| formula | symmetry | system | theory | average volume per atom [Å³ per atom] | observed |
|---|---|---|---|---|---|
| HfS4Ti | P2/m | - | rev-vdW-DF2 | 20.5 | - |
| InO4ScZn | R3m | - | PBEsol | 12.6 | - |
| monoclinic Li2MnO3 | - | (001) biaxial strain, ε = +1.5% | MACE-MPA-0 (machine-learned potential) | 8.9 | unstrained Li2MnO3 (C2/m): volume 8.32 Å³/atom (diffraction) |
| cerium (Ce) | Fm-3m | initially C2/m | PET-OMat-S (machine-learned potential) | 26.4 | Ce (P63/mmc): volume 34.38 Å³/atom (diffraction) |
| cubic perovskite lead metastannate | Pm-3m | - | PBEsol | 13.5 | PbSnO3 (Fd-3m): volume 15.39 Å³/atom (diffraction) |
| Ge2Ru2Th | I4/mmm | - | LDA | 17.6 | - |
| GaInS6Y2 | P-6m2 | - | r2SCAN | 23.7 | - |
| aluminum (Al) | Fm-3m | - | r2SCAN | 15.8 | volume 16.41 Å³/atom (diffraction) |
| zinc telluride (ZnTe) | P6_3mc | - | PBEsol | 28.0 | ZnTe (F-43m): volume 28.22 Å³/atom (diffraction) |
| GaInSe2 | R3m | - | SevenNet-l3i5+D3(BJ) (machine-learned potential) | 26.9 | - |
| CuZn3O4 | P3m1 | - | PBEsol | 11.7 | - |
| BaSrZrSnO6 | F-43m | - | rigid-ion Morse (force field) | 14.2 | - |